Computed values

When SnO in P63mc is calculated with rVV10, the ΔE relative to Cmce is 266.6 meV atom⁻¹.
When SnBeSSe in P-6m2 (at 4 GPa) is calculated with HSE06@PBE, the computed band gap is 0.83 eV.
When cubic LaAlO$_{3}$ (+0.75% shear strain between [110] and [001]) is calculated with optB88-vdW, the strain energy is 0.324 meV atom⁻¹ and the shear component of the stress tensor is 1.250 GPa.
We ran PBE on CuGaSSe in P3m1 and found that its D(E) averaged from about 0.2 eV below to about 0.2 eV above E$_{F}$ is 0.282 states/eV per atom and its mean Fermi speed is 2.448 10⁵ m/s.
We ran PBEsol on orthorhombic SnGeSi$_{4}$ in C222 (remark: doubtful: the gap is so narrow that the bands may be inverted) and found that its hole conductivity effective mass (directional harmonic mean) is 0.160 m_0.
When orthorhombic Ru$_{3}$Ni$_{3}$P$_{4}$ (ruthenium nickel phosphide) in Pmm2 is calculated with revPBE, the computed band gap is 0.00 eV.
We ran r2SCAN on hexagonal ZnTlGe (zinc thallium germanide) in P6$_{3}$mc and found that its D(E) averaged from about 0.2 eV below to about 0.2 eV above E$_{F}$ is 0.385 states/eV per atom.
When trigonal intermetallic GaAl in P-3m1 (+1.2% biaxial strain in the (0001) plane) is calculated with PBE, the D(E) averaged from about 0.2 eV below to about 0.2 eV above E$_{F}$ is 0.395 states/eV per atom and the ⟨σ$_{∥}$⟩ (tension positive) is 1.518 GPa.
When hexagonal Ru in P6$_{3}$/mmc is calculated with PBEsol, the average volume per atom is 13.4 Å³/atom.
We ran PBEsol on monoclinic In$_{2}$GaAlAs$_{4}$ (indium gallium aluminum arsenide) in Cm and found that its mass per unit volume is 5.137 g/cm^3, its ⟨d$_{NN}$⟩ is 2.496 angstrom, its a is 27.19 angstrom, its unit-cell parameter b is 4.152 angstrom, its unit cell dimension c is 7.198 angstrom and its lattice angle β of the conventional cell is 95.09 degrees.
We ran HSE06@PBE on Li2TaSbO6 in R3 and found that its computed band gap is 5.13 eV.
We ran SevenNet-0 (machine-learned potential) on tetragonal BaPbTi$_{2}$O$_{6}$ (barium lead titanium oxide) in P4/mmm (-2.25% biaxial strain in the (001) plane, other dimensions held) and found that its strain energy is 16.74 meV atom⁻¹ and its ⟨σ$_{∥}$⟩ (tension positive) is -9.864 GPa.
When tetragonal AgInTe$_{2}$ (silver indium telluride) in P-4m2 is calculated with PET-MAD-S 1.6 (machine-learned potential), the elastic Debye temperature θ$_{D}$ is 150.4 K. As measured, AgInTe2 (chalcopyrite, I-42d) has a Debye temperature of 156 K (calorimetric, 0 K value, low-temperature specific heat).
We ran LDA on cubic intermetallic OsCo in Pm-3m (remark: doubtful: it includes the strain energy of another functional's geometry) and found that its formation energy is 0.41 eV/atom.
We ran LDA on orthorhombic Sn$_{2}$CGe in Pmn2$_{1}$ and found that its mass per unit volume is 6.464 g/cm^3, its ⟨d$_{NN}$⟩ is 2.274 angstrom, its a is 3.843 angstrom, its unit-cell parameter b is 7.908 angstrom, its unit cell dimension c is 5.445 angstrom and its first-shell ⟨d⟩ at the Sn site is 2.218 angstrom.
When monoclinic Ba$_{4}$InNbO$_{8}$ (barium indium niobium oxide) in C2/m (+3% biaxial strain in the (100) plane) is calculated with r2SCAN, the a is 13.82 angstrom, the unit-cell parameter b is 4.267 angstrom, the unit cell dimension c is 8.612 angstrom, the mass per unit volume is 6.094 g/cm^3, the ⟨d$_{NN}$⟩ is 2.217 angstrom and the distance from indium to the closest atom in its first coordination shell is 2.134 angstrom.
We ran PBEsol on a two-dimensional (2D) nanosheet of PbO (lead oxide) (+0.75% biaxial strain in its plane) and found that its ionization potential is 4.64 eV.
We ran revPBE on orthorhombic V$_{3}$B$_{4}$ (vanadium boride) in Immm (+2% biaxial strain in the (010) plane) and found that its D(E) averaged from about 0.2 eV below to about 0.2 eV above E$_{F}$ is 0.421 states/eV per atom.
We ran PBE on tetragonal intermetallic AuCuSn in I4/mmm and found that its mass per unit volume is 11.16 g/cm^3, its ⟨d$_{NN}$⟩ is 2.721 angstrom, its a is 4.169 angstrom, its unit cell dimension c is 12.98 angstrom and its mean bond length between the Au site and its 9 nearest neighbours is 2.823 angstrom.
When monoclinic CoPd$_{3}$Ge$_{2}$Si$_{2}$ in Pm is calculated with MACE-MPA-0 (machine-learned potential), the compression modulus is 138 GPa.
When orthorhombic SnGeSeTe in Pmn2$_{1}$ (+3% biaxial strain in the (010) plane, other dimensions held) is calculated with rev-vdW-DF2, the computed band gap is 0.62 eV.
We ran optB88-vdW on hexagonal TaVMo$_{2}$Se$_{8}$ (tantalum vanadium molybdenum selenide) in P-6m2 and found that its D(E) averaged from about 0.4 eV below to about 0.4 eV above E$_{F}$ is 0.326 states/eV per atom, its spin polarization ratio near the Fermi energy is -11.11 % and its max. atomic spin moment m$_{s}$ is 1.165 μB.
When rhombohedral Hf$_{3}$VC$_{2}$N$_{2}$ in R3m is calculated with PET-OMAD-S (machine-learned potential), the polycrystalline shear modulus in the Voigt-Reuss-Hill approximation is 162.8 GPa, the VRH-averaged elastic modulus E is 400.6 GPa, the second-order elastic constant C$_{11}$ is 455.6 GPa, the second-order elastic constant C$_{12}$ is 132.1 GPa, the second-order elastic constant C$_{13}$ is 157.1 GPa and the second-order elastic constant C$_{33}$ is 422.2 GPa.
We ran PET-OMat-S (machine-learned potential) on hexagonal TaWC$_{2}$ (tantalum tungsten carbide) in P-6m2 and found that its average volume per atom is 12.7 Å³/atom.
We ran LDA on hexagonal BaTiIr$_{6}$Si$_{4}$ (barium titanium iridium silicide) in P6/mmm and found that its total magnetic moment per atom is 0.05 Bohr magnetons per atom.
We ran HSE06@PBE on PbSeO4 in C2/c and found that its computed min. direct gap is 4.753 eV. In the lab, PbSeO4 (P21/c) shows a band gap of 4.3 eV (powder, diffuse reflectance).
When orthorhombic SrSiS$_{2}$F$_{2}$ in Pmn2$_{1}$ is calculated with HSE06@PBE, the computed band gap is 3.52 eV.
When tetragonal Na$_{2}$TaNbO$_{6}$ (sodium tantalum niobium oxide) in P4/mmm is calculated with PBE, the compression modulus is 188 GPa.
We ran PBE on CsLaNb2O7 in P4/mmm (+1% uniaxial strain along [100]) and found that its computed band gap is 1.59 eV.
We ran WC on o-HfO$_{2}$ in Pca2$_{1}$ and found that its hole conductivity effective mass (directional harmonic mean) is 1.820 m_0.
When cubic MoP (molybdenum phosphide) in F-43m is calculated with PBE, the total magnetic moment per atom is 0.46 Bohr magnetons per atom.
When monoclinic SrCaCd$_{4}$As$_{4}$ (strontium calcium cadmium arsenide) in C2/m is calculated with PBEsol, the elastic Debye temperature θ$_{D}$ is 259.6 K.